Sn$_3$ZnO$_4$ (P$\bar{1}$, no. 2) by LDA -> atomic volume 16.6 Å^3/atom
CsCl-type RbI (Pm$\bar{3}$m, no. 221), at 1 GPa by GW (G₀W₀@PBE) -> theoretical smallest valence-to-conduction band gap at the same k-point 5.650 eV; vs expt.: RbI (rocksalt, Fm-3m) at ambient pressure: band gap = 6.1 eV
ScGa2AlO6 (R3) by GGA-PBEsol -> elastic modulus C$_{13}$ 121.5 GPa, elastic modulus C$_{33}$ 312.8 GPa, elastic modulus C$_{44}$ 88.95 GPa, Poisson's ratio from the Hill-averaged bulk and shear moduli 0.302, polycrystalline longitudinal sound velocity 8.050 km s⁻¹, S-wave velocity of the polycrystalline material 4.289 km s⁻¹
ordered Hf$_{0.25}$Zr$_{0.75}$C (C2/m, no. 12) by LDA -> D(E) averaged from about 0.2 eV below to about 0.2 eV above E$_F$ 0.149 states/eV per atom
polar orthorhombic ZrO$_2$, +2.25% uniaxial strain along [001], other dimensions held by PBE0@PBE -> theoretical band gap E$_g$ 6.51 eV; vs expt.: ZrO2 (phase not stated): band gap = 5.8 eV (gate oxide)
LiLu$_4$AlSe$_8$ (F$\bar{4}$3m, no. 216), +1.2% biaxial strain in the (110) plane by GGA-PBEsol -> atomic volume 25.5 Å^3/atom
ordered Mg$_{0.75}$Zn$_{0.25}$O (Cmmm, no. 65), -0.8% uniaxial strain along [010] by LAK (remark: doubtful) -> m$_h$* (harmonic average over directions) 1.605 mₑ
LaLi2In (Fm-3m), at 1 GPa by PET-OMat-S (machine-learned potential) -> lowest zone-center optical phonon frequency (negative if imaginary) 98.09 cm⁻¹
ZnHgSeTe (R3m) by WC (remark: doubtful: it includes the strain energy of another functional's geometry) -> E$_f$ -0.27 eV per atom
InGaSSe (P3m1, no. 156), +3% biaxial strain in the (0001) plane by MACE-MPA-0+D3(BJ) (machine-learned potential) -> strain energy E$_s$ 13.73 meV atom⁻¹, direction-averaged in-plane stress σ$_{ip}$ (positive for tension) 2.699 GPa
Ti$_4$GaC$_2$Bi (P$\bar{6}$m2, no. 187), +1.5% uniaxial strain along [0001] by r²SCAN -> D(E) averaged from about 0.2 eV below to about 0.2 eV above E$_F$ 0.455 states/eV per atom
ordered Ge$_{0.1875}$Si$_{0.8125}$ (Cm, no. 8), +2% uniaxial strain along [100], other dimensions held by GGA-PBE (remark: doubtful) -> conduction-band effective mass 0.31 mₑ
MnFe$_2$Pt$_4$Pd$_5$ (Pmmm, no. 47) by GGA-PBEsol -> atomic volume 14.2 Å^3/atom
Ti$_2$AlO$_4$ (Fd$\bar{3}$m, no. 227), at 12 GPa by GGA-PBEsol -> D(E) averaged from about 0.4 eV below to about 0.4 eV above E$_F$ 0.454 states/eV per atom
ZrCoGe$_2$Si$_2$ (R3m, no. 160) by PW91 -> atomic volume 16.9 Å^3/atom
ZnS (P3m1, no. 156) by GGA-PBE -> unit-cell edge length a 3.850 Å, cell length c 31.46 Å, theoretical density 4.005 g/cm3, average distance from each atom to its closest neighbor 2.358 Å, minimum Zn–neighbor distance d$_{min}$ 2.358 Å; vs expt.: ZnS (phase not stated): density = 4.087 g/cm³ (298 K)
B31 NiSi by PET-MAD-S 1.6 (machine-learned potential) -> atomic volume 11.9 Å^3/atom; vs expt.: volume = 12.15 Å³/atom (diffraction)
Cu$_2$GaAlO$_4$ (P2/m, no. 10) by SevenNet-0 (machine-learned potential) -> B$_0$ 163 GPa
Ta$_2$O$_5$ (Cmmm, no. 65), +3% uniaxial strain along [100] by GGA-PBE -> m$_h$* (harmonic average over directions) 2.314 mₑ, strain energy E$_s$ 9.473 meV atom⁻¹, uniaxial tensile stress (negative in compression) 7.352 GPa
pyrochlore Lu2Ti2O7 (Fd-3m), -3% biaxial strain in the (001) plane by GGA-PBEsol -> theoretical density 7.907 g/cm3, average distance from each atom to its closest neighbor 1.975 Å, minimum first-shell distance around Lu 2.120 Å, largest Lu–ligand distance in the first coordination shell 2.371 Å, strain component in the direction normal to (001) 2.061 %; vs expt.: unstrained Lu2Ti2O7 (Fd-3m): density = 7290 kg/m³
Zr$_4$MgGeC$_2$ (P$\bar{6}$m2, no. 187) by PW91 -> D(E) averaged from about 0.2 eV below to about 0.2 eV above E$_F$ 0.580 states/eV per atom
ScAlO$_3$ (R$\bar{3}$c, no. 167) by SevenNet-l3i5 (machine-learned potential) (remark: without LO-TO splitting) -> highest-frequency Γ mode without LO–TO splitting 722 cm⁻¹
In2SeS, sheet by GGA-PBEsol (remark: doubtful) -> electron affinity χ 4.77 eV
InGa2Sb3 (I-4m2), +2.4% biaxial strain in the (100) plane by PET-OMAD-S+D3(BJ) (machine-learned potential) -> lowest zone-center optical phonon frequency (negative if imaginary) 41.14 cm⁻¹